{"compound": "CoFeMn2", "space_group": "#38", "system": "(1+1) SL", "method": "vdW-DF2", "near-Fermi-level density of states (DOS, window half-width ≈ 0.4 eV) [states/eV per atom]": 1.340}
{"compound": "SSeZr4", "space_group": "#12", "method": "optPBE-vdW", "near-Fermi-level density of states (DOS, window half-width ≈ 0.4 eV) [states/eV per atom]": 0.617}
{"compound": "La3Mg2Sn", "space_group": "#65", "method": "DFT-PBEsol", "near-Fermi-level density of states (DOS, window half-width ≈ 0.4 eV) [states/eV per atom]": 0.929}
{"compound": "In2Ru4TaW", "space_group": "#166", "system": "(1+1) SL", "method": "r²SCAN+rVV10", "near-Fermi-level density of states (DOS, window half-width ≈ 0.4 eV) [states/eV per atom]": 0.817}
{"compound": "RhGe", "space_group": "Pnma", "method": "DFT-PBEsol", "near-Fermi-level density of states (DOS, window half-width ≈ 0.4 eV) [states/eV per atom]": 0.446}
{"compound": "AuSn", "space_group": "#191", "system": "(1+1) SL", "method": "hybrid DFT (HSE06)", "near-Fermi-level density of states (DOS, window half-width ≈ 0.4 eV) [states/eV per atom]": 0.400}
{"compound": "CoRu3Sc2", "space_group": "#166", "method": "DFT (LDA)", "near-Fermi-level density of states (DOS, window half-width ≈ 0.4 eV) [states/eV per atom]": 1.153, "spin polarization ratio near the Fermi energy [%]": -7.37, "highest spin magnetic moment among all atomic sites [μ_B]": 0.311}
{"compound": "Hf4Cr2ZnCd", "space_group": "Pmmm", "system": "2 + 2 superlattice", "method": "DFT (r2SCAN)", "near-Fermi-level density of states (DOS, window half-width ≈ 0.4 eV) [states/eV per atom]": 0.957}
{"compound": "WAs", "space_group": "Pnma", "method": "DFT-PBEsol", "near-Fermi-level density of states (DOS, window half-width ≈ 0.4 eV) [states/eV per atom]": 0.516}
{"compound": "HfZr2N", "space_group": "Cmc21", "method": "DFT-PBEsol", "near-Fermi-level density of states (DOS, window half-width ≈ 0.4 eV) [states/eV per atom]": 0.665}
{"compound": "MoSi2-type Ti2Zn", "space_group": "I4/mmm", "method": "DFT (LDA)", "near-Fermi-level density of states (DOS, window half-width ≈ 0.4 eV) [states/eV per atom]": 0.941}
{"compound": "HfZrNi2Cu2Al2", "space_group": "P-3m1", "system": "2 + 2 superlattice", "method": "optB86b-vdW", "near-Fermi-level density of states (DOS, window half-width ≈ 0.4 eV) [states/eV per atom]": 0.525}
{"compound": "TiMnCoGa", "space_group": "F-43m", "method": "mBEEF", "remark": "doubtful", "near-Fermi-level density of states (DOS, window half-width ≈ 0.4 eV) [states/eV per atom]": 0.917, "spin polarization ratio near the Fermi energy [%]": -43.71, "highest spin magnetic moment among all atomic sites [μ_B]": 3.160}
{"compound": "hexagonal tungsten carbide", "space_group": "#187", "method": "hybrid DFT (HSE06)", "near-Fermi-level density of states (DOS, window half-width ≈ 0.4 eV) [states/eV per atom]": 0.095}
{"compound": "NiPd2Ta", "space_group": "#139", "method": "r²SCAN+rVV10", "near-Fermi-level density of states (DOS, window half-width ≈ 0.4 eV) [states/eV per atom]": 0.424}
{"compound": "Co3Pt", "space_group": "#139", "method": "hybrid DFT (HSE06)", "near-Fermi-level density of states (DOS, window half-width ≈ 0.4 eV) [states/eV per atom]": 0.420, "spin polarization ratio near the Fermi energy [%]": -54.26, "highest spin magnetic moment among all atomic sites [μ_B]": 2.170}
{"compound": "BaLaLuO2", "space_group": "#123", "system": "(1+1) SL", "method": "DFT (r2SCAN)", "near-Fermi-level density of states (DOS, window half-width ≈ 0.4 eV) [states/eV per atom]": 0.656}
{"compound": "AuCdTi4", "space_group": "#123", "system": "(1+1) SL", "method": "DFT (r2SCAN)", "near-Fermi-level density of states (DOS, window half-width ≈ 0.4 eV) [states/eV per atom]": 0.760}
{"compound": "MoS2SeTeTi", "space_group": "#156", "system": "(1+1) SL", "method": "hybrid DFT (HSE06)", "near-Fermi-level density of states (DOS, window half-width ≈ 0.4 eV) [states/eV per atom]": 0.243}
{"compound": "D03 TaW3", "method": "hybrid DFT (HSE06)", "near-Fermi-level density of states (DOS, window half-width ≈ 0.4 eV) [states/eV per atom]": 0.327}
{"compound": "MnMo2TiV4", "space_group": "#59", "system": "(2+2) SL", "method": "DFT-PBEsol", "near-Fermi-level density of states (DOS, window half-width ≈ 0.4 eV) [states/eV per atom]": 1.063}
{"compound": "AgNb", "space_group": "#67", "method": "DFT (r2SCAN)", "near-Fermi-level density of states (DOS, window half-width ≈ 0.4 eV) [states/eV per atom]": 0.649}
{"compound": "rock-salt zirconium mononitride", "method": "DFT (r2SCAN)", "near-Fermi-level density of states (DOS, window half-width ≈ 0.4 eV) [states/eV per atom]": 0.321, "Voigt–Reuss–Hill shear modulus [GPa]": 156.6, "Hill-averaged Young's modulus [GPa]": 392.4, "elastic modulus C11 [GPa]": 558.2, "elastic modulus C12 [GPa]": 117.5, "elastic modulus C44 [GPa]": 124.3, "experiment": "shear modulus = 160 GPa, Young's modulus = 510 GPa (fcc), C11 = 471 GPa (295 K, neutron scattering), C12 = 88 GPa (295 K, neutron scattering), C44 = 138 GPa (rock salt)"}
{"compound": "AlCdRh4TiZn", "space_group": "#99", "system": "(2+2) SL", "method": "DFT (r2SCAN)", "near-Fermi-level density of states (DOS, window half-width ≈ 0.4 eV) [states/eV per atom]": 0.260}
{"compound": "CrGeO2", "space_group": "R-3m", "method": "DFT-PBEsol", "remark": "doubtful: the average over energy may be far from the value at the Fermi level itself, and can even change the other way", "near-Fermi-level density of states (DOS, window half-width ≈ 0.4 eV) [states/eV per atom]": 0.355, "spin polarization ratio near the Fermi energy [%]": 70.37}
{"compound": "MgPtGa", "space_group": "P63/mmc", "method": "DFT (LDA)", "near-Fermi-level density of states (DOS, window half-width ≈ 0.4 eV) [states/eV per atom]": 0.307}
{"compound": "Ir2NiSi2", "space_group": "#164", "method": "r²SCAN+rVV10", "near-Fermi-level density of states (DOS, window half-width ≈ 0.4 eV) [states/eV per atom]": 0.435}
{"compound": "Mn2SiV", "space_group": "#216", "method": "hybrid DFT (HSE06)", "remark": "doubtful", "near-Fermi-level density of states (DOS, window half-width ≈ 0.4 eV) [states/eV per atom]": 0.199, "spin polarization ratio near the Fermi energy [%]": -76.68, "highest spin magnetic moment among all atomic sites [μ_B]": 3.574}
{"compound": "AgIn3La", "space_group": "#107", "method": "vdW-DF3-opt1", "near-Fermi-level density of states (DOS, window half-width ≈ 0.4 eV) [states/eV per atom]": 0.336}
{"compound": "damiaoite (In2Pt)", "method": "DFT-PBEsol", "near-Fermi-level density of states (DOS, window half-width ≈ 0.4 eV) [states/eV per atom]": 0.378, "Voigt–Reuss–Hill shear modulus [GPa]": 30.88, "Hill-averaged Young's modulus [GPa]": 84.55, "elastic modulus C11 [GPa]": 145.2, "elastic modulus C12 [GPa]": 88.71, "elastic modulus C44 [GPa]": 32.79}
{"compound": "Zr8NiPtAl2", "space_group": "P422", "method": "DFT-PBEsol", "near-Fermi-level density of states (DOS, window half-width ≈ 0.4 eV) [states/eV per atom]": 1.270}
{"compound": "InMg4Ti", "space_group": "#38", "method": "v2-sregTM", "near-Fermi-level density of states (DOS, window half-width ≈ 0.4 eV) [states/eV per atom]": 0.748, "spin polarization ratio near the Fermi energy [%]": 10.83, "highest spin magnetic moment among all atomic sites [μ_B]": 0.981}